Calculated properties

| compound | space group | case | lab value | functional | remark | result |
|---|---|---|---|---|---|---|
| SrZrSi2O7 | P21/c | - | - | hybrid DFT (HSE06) | - | calculated band gap 6.73 eV |
| InSiS3 | I4/m | - | - | r2SCAN+rVV10 | - | shear modulus 12 GPa; Young's modulus 29 GPa |
| MnTiO3 (manganese metatitanate) | R3c | - | - | r2SCAN+U | - | calculated band gap 2.38 eV |
| (100) NaTl2InF6 surface | Fm-3m | - | - | DFT (r2SCAN) | - | ionization potential 7.22 eV |
| Y2NiRu3 | R-3m | - | - | r2SCAN+DMFT at 600 K with a fixed double counting, paramagnetic | - | paramagnet's gap by DMFT 0.0 eV; mass enhancement by DMFT 1.16; electronic heat capacity coefficient γ by DMFT, per formula unit 7.9 mJ/(mol K²); largest instantaneous local moment along one axis by DMFT 1.51 μB; paramagnet's largest lasting local moment along one axis by DMFT 0.09 μB |
| LiVSi2O6 pyroxene | - | - | - | PBEsol+U+V (each end's U and V by linear response) | - | mean voltage for removing all the Li, by PBEsol+U+V 3.93 V |
| HfZn | Pm-3m | (210) surface | - | DFT (r2SCAN) | - | surface energy 2.12 J/m² |
| Li2Ta4O11 | R-3c | - | - | DFT (r2SCAN) | - | density 7.43 g/cm³; energy above competing phases 31 meV/atom; cohesive energy 6.88 eV/atom |
| Ti2AsH | Cmcm | - | - | DFT (r2SCAN) | - | shear modulus 69 GPa; Young's modulus 179 GPa |
| In2AsP | P-4m2 | - | - | G0W0 with spin-orbit coupling | - | calculated band gap 0.83 eV |
| CuGa2AsS2 | I-4m2 | - | - | r2SCAN+rVV10 | - | net magnetic moment 0.00 μB per atom |
| Cd3SiO5 (cadmium oxyorthosilicate) | P4/nmm | (201)-oriented surface | - | DFT (r2SCAN) | - | surface energy 1.07 J/m² |
| Sr2NBr (strontium nitride bromide) | R-3m | - | volume 24.37 Å³/atom (diffraction) | DFT (r2SCAN) | - | volume 24.5 Å³ per atom |
| MnV2O4 | Fd-3m | - | - | PBEsol+DMFT at 600 K | - | magnetic ions' share of the states at the poorer edge of the gap by DMFT, taken as 0 if there is no gap or a wide band sets it 85 %; mean lasting moment of the Mn atoms by DMFT 4.80 μB |
| Ti6PtSb | Pm-3 | - | - | DFT (r2SCAN) | - | density 7.52 g/cm³; energy above competing phases 7 meV/atom; cohesive energy 5.09 eV/atom; states at Fermi level 0.76 per eV per atom |
| AgAl3As2Te2 | P-4m2 | - | - | r2SCAN+rVV10 | - | shear modulus 25 GPa; Young's modulus 66 GPa |
| KTcO4 (potassium tetraoxotechnetate(VII)) | P21/c | - | - | r2SCAN+rVV10 | - | shear modulus 6 GPa; Young's modulus 17 GPa |
| MgCrVO4 | Imma | (001) surface | - | DFT (r2SCAN) | - | surface energy 1.49 J/m² |
| CoAsP | P21/c | - | - | DFT (r2SCAN) | - | calculated least direct gap 0.67 eV; calculated band gap with spin-orbit coupling 0.56 eV |
| FeRh3 | P-6m2 | double counting: fixed, kelvin: 600 | - | r2SCAN+DMFT at 600 K with a fixed double counting | - | magnetic ions' share of the states at the poorer edge of the gap by DMFT, taken as 0 if there is no gap or a wide band sets it 0.00 % |
| KPrSiS4 | P21 | - | - | derived from G0W0 from HSE06 | 4f levels left out | widening of HSE06's gap by G0W0 1.12 eV |
| NiVO4 | Cmcm | - | - | hybrid DFT (HSE06) | - | formation energy -1.75 eV per atom |
| huebnerite manganese tungsten oxide | - | - | - | hybrid DFT (HSE06) | - | net magnetic moment 0.00 μB per atom |
| Y3GaO | Cmcm | - | - | DFT (r2SCAN) | - | formation energy -1.58 eV per atom |